DFT results

SrBaHfZrO6 (P4/mmm) by PBEsol (remark: doubtful) → direction-averaged hole mass m_h (harmonic mean) 1.203 mₑ
Co9NbTi2 (Cmmm), ε_[100] = +2.4%, uniaxial by r²SCAN → volume 11.4 Å^3/atom
FeMn2Ni (P2/m), (001) in-plane biaxial strain of -0.8% by CHGNet 0.3.0 (machine-learned potential) → volume 10.6 Å^3/atom
BiClO, nanosheet by PBE → valence band maximum below the vacuum level 7.76 eV
BaCaOSe (P4/mmm) by HSE06@PBE → theoretical direct gap E_g,dir 3.253 eV
AlGaO3 (R32), (0001) in-plane biaxial strain of +1.5% by PBEsol → low-frequency dielectric constant 13.6
FePtPdNi (Pmmm), +1% biaxial strain in the (001) plane by PBE → DOS near E_F (about ±0.2 eV) 0.879 states/eV per atom, ⟨v_F⟩ 2.916 10⁵ m/s, spin polarization P close to the Fermi level -58.57 %, max. atomic spin moment m_s 3.195 μ_B, strain energy per atom 1.986 meV/atom, mean in-plane normal stress in the tension-positive convention 2.370 GPa
MgI2, sheet by HSE06 → valence band maximum below the vacuum level 7.40 eV
ordered Zr0.5Ti0.5O2 (F-43m) by r2SCAN0 → theoretical direct gap E_g,dir 6.794 eV; vs measured: Zr0.5Ti0.5O2 (alloy, Pbcn): band gap 3.65 eV (diffuse reflectance at room temperature)
C2HfVW (R3m) by PBEsol → DOS near E_F (about ±0.2 eV) 0.320 states/eV per atom, Drude plasma energy ħω_p averaged over directions 4.171 eV, unscreened plasma energy in the basal plane 4.157 eV, Drude plasma energy ħω_p along the c axis 4.199 eV, ρ_0λ averaged over transport directions 15.51 10⁻¹⁶ Ω m², in-plane ρ_0 × λ (⊥ c) 15.52 10⁻¹⁶ Ω m²
AlTaO4 (Cmmm) by r2SCAN+rVV10 → theoretical electronic band gap 2.33 eV
wurtzite Si0.5Ge0.5 (P6_3mc), ε_[1-100] = -2%, uniaxial by PW91 → strain energy per atom 4.088 meV/atom, uniaxial normal stress (compression negative) -2.964 GPa